C1b MnPtSb; WC+SOC; DOS near EF (about ±0.2 eV) 0.269 states/eV per atom; average Fermi velocity 7.526 10⁵ m/s; largest atomic spin magnetic moment 3.788 μB; vs experiment: ordered moment = 4.02 μB (for Mn, the spin part alone, by x-ray magnetic circular dichroism)
NbMoCSi (R3m), -2.4% biaxial strain in the (11-20) plane; DFT (r2SCAN); calculated Eg 0.00 eV